Calculated properties

ScPb2BiO6 in Fm-3m; DFT-r2SCAN (remark: without LO-TO splitting); highest optical phonon frequency at Γ: 764 cm-1
yttrium hexaboride in Pm3̄m, No. 221; DFT-PBEsol; lowest ω_opt(Γ) (< 0 if imaginary): 106.4 cm-1
MnSiSb2 in P3m1, +3% biaxial strain in the (0001) plane; DFT-PBEsol; electronic density of states near the Fermi level (within about 0.2 eV): 0.480 states/eV per atom; mean Fermi velocity ⟨v_F⟩: 4.263 10⁵ m/s; spin polarization ratio near the Fermi energy: -31.37 %; maximum spin magnetic moment on a single atom: 3.429 μ_B
V8N5 in Cmmm; PET-OMat-S (machine-learned potential); cell volume per atom: 10.1 Å^3/atom
Ge₅Si₉ in C2, No. 5; GFN1-xTB (tight binding); cell volume per atom: 22.8 Å^3/atom
tetragonal perovskite strontium tin oxide; rigid-ion Morse (force field); cell volume per atom: 13.4 Å^3/atom; vs expt.: SrSnO3 (Pnma): volume = 13.07 Å³/atom (diffraction)
AlScN₂ in P3m1, No. 156, +1.5% biaxial strain in the (0001) plane; DFT-PBE; calculated direct band gap: 3.096 eV
AlGa₆Sb₇ in Imm2, No. 44, at 1.5 GPa; DFT-PBEsol; hole conductivity effective mass (directional harmonic mean): 0.059 m0
ZnCdO₂ in P3m1, No. 156; DFT-r2SCAN; calculated direct band gap: 0.391 eV
Mo₃TiCN₃ in P3m1, No. 156, -2.25% biaxial strain in the (11-20) plane; DFT-r2SCAN; electronic density of states near the Fermi level (within about 0.4 eV): 0.418 states/eV per atom; direction-averaged in-plane stress σ_ip (positive for tension): -17.12 GPa
HfNbTi2O8 in C2/m; MACE-MPA-0 (machine-learned potential); lowest ω_opt(Γ) (< 0 if imaginary): -123.7 cm-1
AlGaSc₂O₆ in P6̄m2, No. 187, -3.6% biaxial strain in the (0001) plane, other dimensions held; DFT-r2SCAN; m_e*: 0.64 m0
CsSrF3 in Pm-3m, on the lattice of CsHgF3; DFT-PBE; avg. NN distance r_NN: 2.530 Å; avg. NN distance at the Sr site (6 neighbors): 2.336 Å
Al₂Ru in I4/mmm, No. 139, at 12 GPa; DFT-PBE; ΔV/V_0: -6.033 %
MnFePtNi9 in P4mm, +1.2% shear strain between [110] and [001]; DFT-PBE; calculated bandgap: 0.00 eV
wurtzite GaN in P63mc; DFT-HSE06; calculated direct band gap: 2.979 eV; vs expt.: band gap = 3.44 eV (wurtzite, 300 K)
TaZrNbO₆ in P3m1, No. 156; DFT-PBE; electronic density of states near the Fermi level (within about 0.2 eV): 0.792 states/eV per atom
SiGeO₄ in P2₁, No. 4; RPBE+D3; calculated bandgap: 4.70 eV
NiAlCo₂ in Pmmm, No. 47; DFT-PBEsol; total magnetic moment per atom: 0.69 μ_B/atom
vacancy-ordered double perovskite Rb2PtBr6 in Fm-3m; PET-OMat-S (machine-learned potential); cell volume per atom: 34.5 Å^3/atom
ZnCd₃Se₄ in P2₁, No. 4; DFT-PBE; m_e*: 0.08 m0
GeSi₃ in P3m1, No. 156; DFT-PBE (remark: without LO-TO splitting); highest optical phonon frequency at Γ: 481 cm-1; vs expt.: Si0.75Ge0.25 (diamond-type random alloy, Fd-3m): highest zone-centre phonon = 502 cm⁻¹ (film, 300 K, Raman scattering)
Cu₂GdLaO₄ in C2/m, No. 12; DFT-PBE; total magnetic moment per atom: 0.88 μ_B/atom
Pt₃FeNb₂ in R3̄m, No. 166; DFT-r2SCAN (remark: not the ground state; doubtful: it includes the strain energy of another functional's geometry); E_f: -0.34 eV/atom